First-principles data

Q: What does DFT-PBEsol give for LuCoH<sub>6</sub> (space group R-3m)?
A: The elastic constant C<sub>13</sub> is 48.47 GPa, the elastic constant C<sub>33</sub> is 155.3 GPa, the elastic constant C<sub>44</sub> is 47.73 GPa, the Poisson's ratio (Voigt–Reuss–Hill average) is 0.238, the longitudinal wave speed c<sub>L</sub> in a polycrystal is 4.851 km s⁻¹ and the transverse elastic wave velocity in the polycrystal is 2.843 km s⁻¹.

Task: estimate the BEEF-vdW result for CaNb2O6 (space group C2/m) (+0.5% biaxial strain in the (001) plane).
Answer: volume per atom 14.4 A^3/atom
Measurements on unstrained CaNb2O6 (Pbcn) find a volume of 12.41 Å³/atom (diffraction).

Q: What does HLE16 give for LiCu3TiTe4 (space group P-43m) (remark: doubtful)?
A: The electron effective mass m* is 2.01 mₑ.

Task: estimate the DFT (r2SCAN) result for RbTlIn2Se2 (space group P-1).
Answer: volume per atom 31.5 A^3/atom

Task: estimate the DFT (r2SCAN) result for NaBaNb<sub>2</sub>O<sub>6</sub> (space group P4/mmm).
Answer: lattice constant a 5.693 Å, lattice constant c 4.038 Å, volumetric mass density 5.609 g cm⁻³ and mean nearest-neighbor separation 2.180 Å

Task: estimate the AM05 result for BeCu<sub>2</sub> (space group I4/mmm).
Answer: calculated band gap E<sub>g</sub> 0.00 eV

Q: What does optB88-vdW give for niobium nitride (NbN) (space group Pm-3m) (fixed NbO cell)?
A: The calculated band gap E<sub>g</sub> is 0.00 eV.
When unstrained NbN (δ, cubic, Fm-3m) is measured, the band gap is 0 eV (a metal, no gap).

Q: What does vdW-DF3-opt2 give for Cs<sub>2</sub>HgF<sub>5</sub> (space group P4/mmm)?
A: The volume per atom is 22.9 A^3/atom.

Q: What does WC give for LaBi<sub>4</sub>AgS<sub>8</sub> (space group R3m) (fixed LaIn<sub>4</sub>AgS<sub>8</sub> cell)?
A: The calculated band gap E<sub>g</sub> is 1.19 eV.

Task: estimate the DFT (r2SCAN) result for WN (space group Pm-3m).
Answer: ρ(300 K) 19.4 μΩ cm

Q: What does r2SCAN+D3(BJ) give for AlZn<sub>3</sub> (space group R-3m)?
A: The volume per atom is 14.5 A^3/atom.

Task: estimate the r2SCAN+D3(BJ) result for HfZrPtSe6 (space group P3m1) (+3.38% shear strain between [11-20] and [1-100]).
Answer: E<sub>strained</sub> − E<sub>unstrained</sub> 4.469 meV atom⁻¹ and τ<sub>shear</sub> 1.758 GPa

Q: What does PBEsol0 give for Cu2MgCl4 (space group P-42m)?
A: The calculated E<sub>g</sub>^dir is 4.083 eV.

Task: estimate the DD-RSH-CAM result for rhombohedral Ba<sub>2</sub>BiSbO<sub>6</sub> ((0001) biaxial strain, ε<sub>∥</sub> = +2%, ε<sub>⊥</sub> = 0).
Answer: calculated band gap E<sub>g</sub> 3.56 eV

Q: What does DFT (r2SCAN) give for PbSi<sub>7</sub> (space group P3m1)?
A: The DOS near E<sub>F</sub> (about ±0.2 eV) is 0.141 states/eV per atom.

Task: estimate the DFT-PBEsol result for CaLu<sub>2</sub>Ru (space group P4/mmm).
Answer: DOS near E<sub>F</sub> (about ±0.2 eV) 0.651 states/eV per atom, G<sub>VRH</sub> 30.32 GPa, aggregate Young's modulus Y (VRH) 76.28 GPa, elastic constant C<sub>11</sub> 150.3 GPa, elastic constant C<sub>12</sub> 11.61 GPa and elastic constant C<sub>13</sub> 26.98 GPa

Task: estimate the r2SCAN+rVV10 result for WCu<sub>4</sub>Al<sub>3</sub> (space group I4/mmm).
Answer: volume per atom 13.0 A^3/atom

Task: estimate the DFT-PBEsol result for Mg<sub>6</sub>TeS<sub>5</sub> (space group Cm).
Answer: mean clamped-ion dielectric constant 4.485 and polarization-averaged long-wavelength refractive index 2.118

Q: What does DFT (r2SCAN) give for TiCrSi<sub>3</sub>C<sub>5</sub> (space group P3m1)?
A: The lowest optical phonon frequency at Γ (imaginary shown as negative) is 88.45 1/cm.

Q: What does PET-OMat-S+D3(BJ) (machine-learned potential) give for BaAu2Te2 (space group I4/mmm)?
A: The volume per atom is 27.7 A^3/atom.

Q: What does DFT (r2SCAN) give for K<sub>2</sub>BeO<sub>2</sub> (space group I4/mmm)?
A: The formation enthalpy is -1.95 eV/atom.

Q: What does hybrid DFT (HSE06) give for ordered Ga<sub>0.4</sub>Al<sub>0.6</sub>P<sub>0.4</sub>Sb<sub>0.6</sub> (space group R3m) (remark: without LO-TO splitting)?
A: The maximum zone-center phonon frequency (no LO-TO splitting) is 391 1/cm.

Task: estimate the B3LYP result for HfSiC<sub>2</sub> (space group Pmc2<sub>1</sub>) (-1.2% (001) biaxial strain).
Answer: calculated E<sub>g</sub>^dir 1.438 eV

Q: What does DFT (r2SCAN) give for Ta<sub>2</sub>RuRh (space group Fm-3m)?
A: The formation enthalpy is -0.28 eV/atom.

Q: What does r2SCAN+rVV10 give for SrCaAu2Zn (space group Imm2)?
A: The volume per atom is 24.1 A^3/atom.

Q: What does DFT (r2SCAN) give for SrCa<sub>5</sub>O<sub>6</sub> (space group C2/m)?
A: The volume per atom is 14.4 A^3/atom.

Task: estimate the DFT-PBEsol result for CdPb<sub>3</sub>Sn<sub>2</sub>S<sub>6</sub> (space group Pm).
Answer: volumetric mass density 6.665 g cm⁻³, mean nearest-neighbor separation 2.784 Å, lattice constant a 5.829 Å, b 4.062 Å, lattice constant c 12.24 Å and angle β between the conventional lattice vectors a and c 90.26 °

Q: What does optB88-vdW give for WAl (space group I4<sub>1</sub>/amd)?
A: The DOS near E<sub>F</sub> (about ±0.4 eV) is 0.327 states/eV per atom.

Task: estimate the DFT (r2SCAN) result for InAlBAs3 (space group Pmn21).
Answer: K<sub>0</sub> 79 GPa

Q: What does vdW-DF3-opt2 give for L12 Pt<sub>3</sub>Sn?
A: The volume per atom is 16.4 A^3/atom.
Measurements on Pt3Sn (Pm-3m) find a volume of 16.00 Å³/atom (diffraction).

Q: What does r2SCAN+rVV10 give for Hf<sub>2</sub>IrCu (space group Fm-3m)?
A: The DOS near E<sub>F</sub> (about ±0.2 eV) is 0.604 states/eV per atom and the average electron speed at the Fermi level is 4.223 10⁵ m/s.

Task: estimate the HSE06+D3(BJ) result for SbS<sub>2</sub> (space group C2/m).
Answer: calculated band gap E<sub>g</sub> 1.08 eV